Calculated properties

When In substituting for Zn (next to 4 Se) in CdZn3S2Se2 [No. 8] (biaxially strained by +2.4% in the ordered crystal's own (11-20) plane, 1 out of 12) is calculated with r2SCAN+D3(BJ), the computed largest energy gap near the Fermi level is 1.445 eV and the computed ε(lowest unoccupied) − ε(highest occupied) is 0.000 eV.
When CaTe (Fm-3m) is measured, the optical gap is 4.1 eV. When rock-salt CaTe [No. 225] is calculated with HSE06@PBE, the computed largest energy gap near the Fermi level is 2.331 eV and the computed ε(lowest unoccupied) − ε(highest occupied) is 2.331 eV.
When a neutral O-site vacancy (site 2 of 4) in mullite-type Bi2Al4O9 (periodic cell with 30 atoms) is calculated with HSE06 hybrid DFT, the computed largest energy gap near the Fermi level is 2.041 eV and the computed ε(lowest unoccupied) − ε(highest occupied) is 1.764 eV.
When AlScGaN3 [No. 107] is calculated with DFT (PBEsol), the computed largest energy gap near the Fermi level is 0.704 eV and the computed ε(lowest unoccupied) − ε(highest occupied) is 0.704 eV.
We ran TASK on a neutral C vacancy (site 3 of 3) in SnSi5C6 [P31m] (36-atom cell) (remark: doubtful) and found that its computed largest energy gap near the Fermi level is 1.500 eV.
We ran LDA+U on Mg substituting for Zn (4-fold site) in Co3Zn2O8 [P63mc] (1 in 4) and found that its computed largest energy gap near the Fermi level is 0.627 eV and its computed ε(lowest unoccupied) − ε(highest occupied) is 0.627 eV.
In experiments on HfO2 (phase not stated), the band gap is 6.0 eV. We ran PBE0@PBE on polar orthorhombic HfO2 [No. 29] and found that its computed largest energy gap near the Fermi level is 6.985 eV and its computed ε(lowest unoccupied) − ε(highest occupied) is 6.985 eV.
When HfSnS4 [No. 74] is calculated with HSE06 hybrid DFT, the computed largest energy gap near the Fermi level is 1.256 eV and the computed ε(lowest unoccupied) − ε(highest occupied) is 1.256 eV.
We ran DFT (PBEsol) on α-LiH2N and found that its computed largest energy gap near the Fermi level is 3.287 eV and its computed ε(lowest unoccupied) − ε(highest occupied) is 3.287 eV.
When Ga2AlAs3 [No. 8] is calculated with DFT-LDA, the computed largest energy gap near the Fermi level is 0.782 eV and the computed ε(lowest unoccupied) − ε(highest occupied) is 0.782 eV.
When TiSiO4 [No. 82] is calculated with optB88-vdW, the computed largest energy gap near the Fermi level is 3.977 eV and the computed ε(lowest unoccupied) − ε(highest occupied) is 3.977 eV.
We ran DFT (PBEsol) on HfGeO4 [No. 65] ((010) biaxial strain ε∥ = -0.8%, ordered-cell indexing) and found that its computed largest energy gap near the Fermi level is 1.663 eV and its computed ε(lowest unoccupied) − ε(highest occupied) is 1.663 eV.
Experiment gives undoped GeS (Pnma) a band gap of 1.59 eV (single crystal, room-temperature absorption). We ran HSE06 hybrid DFT on C substituting for Ge in GeS [No. 160] ((0001)-oriented, in-plane biaxial strain of -3%, 1 of 16 sites doped) and found that its computed largest energy gap near the Fermi level is 0.892 eV and its computed ε(lowest unoccupied) − ε(highest occupied) is 0.113 eV.
When Te substituting for Br in a sheet of AuBr (x_Te = 25%) is calculated with DFT (PBEsol) (remark: doubtful: the cells may differ in a second way, such as a distortion that only some of them made, so their differences needn't come from the stated change), the computed largest energy gap near the Fermi level is 1.189 eV and the computed ε(lowest unoccupied) − ε(highest occupied) is 0.000 eV.
Experiment gives undoped GeSe (orthorhombic, Pnma) a band gap of 1.16 eV. When a neutral Se-site vacancy in GeSe [No. 62] (+2% biaxial strain in the (100) plane, 32-atom supercell) is calculated with HSE06@PBE, the computed largest energy gap near the Fermi level is 0.928 eV and the computed ε(lowest unoccupied) − ε(highest occupied) is 0.928 eV.
When Li2GaAlGe2 [No. 160] is calculated with HSE03, the computed largest energy gap near the Fermi level is 0.373 eV and the computed ε(lowest unoccupied) − ε(highest occupied) is 0.373 eV.
We ran HSEsol on Ga2AlP3 [No. 156] and found that its computed largest energy gap near the Fermi level is 2.119 eV and its computed ε(lowest unoccupied) − ε(highest occupied) is 2.119 eV.
In experiments on In0.5Ga1.5O3 (alloy, monoclinic beta-Ga2O3 type (dominant), C2/m), the band gap is 4.55 eV (film). We ran HSE06@PBE on a neutral O vacancy (site 2 of 6) in InGa3O6 [Cm] (30-atom cell) and found that its computed largest energy gap near the Fermi level is 2.618 eV and its computed ε(lowest unoccupied) − ε(highest occupied) is 2.618 eV.
When InGa3Se2S2 [P3m1] is calculated with PBEsol+D3(BJ), the computed largest energy gap near the Fermi level is 0.849 eV and the computed ε(lowest unoccupied) − ε(highest occupied) is 0.849 eV.
When Te substituting for P in Al4PAs2Sb [No. 111] (substitution level 1/4) is calculated with r2SCAN meta-GGA, the computed largest energy gap near the Fermi level is 1.023 eV and the computed ε(lowest unoccupied) − ε(highest occupied) is 0.000 eV.
When neutral Hf on the Zr site (4-fold site) in HfZr2TiO8 [No. 82] (periodic cell with 24 atoms) is calculated with DFT (PBE), the computed largest energy gap near the Fermi level is 3.404 eV and the computed ε(lowest unoccupied) − ε(highest occupied) is 3.404 eV.
We ran r2SCAN+rVV10 on a neutral In vacancy (site 2 of 3) in YSc2In3N6 [Cm] (24-atom cell) and found that its computed largest energy gap near the Fermi level is 1.526 eV and its computed ε(lowest unoccupied) − ε(highest occupied) is 0.000 eV.
When TiSi2C3 [No. 156] is calculated with HSE06 hybrid DFT, the computed largest energy gap near the Fermi level is 2.083 eV and the computed ε(lowest unoccupied) − ε(highest occupied) is 2.083 eV.
When Si substituting for Sb (next to 6 Se) in a sheet of Sb2Se2Te (with 12.5% silicon and -1.6% equibiaxial strain in the sheet plane) is calculated with PW91, the computed largest energy gap near the Fermi level is 0.425 eV and the computed ε(lowest unoccupied) − ε(highest occupied) is 0.000 eV.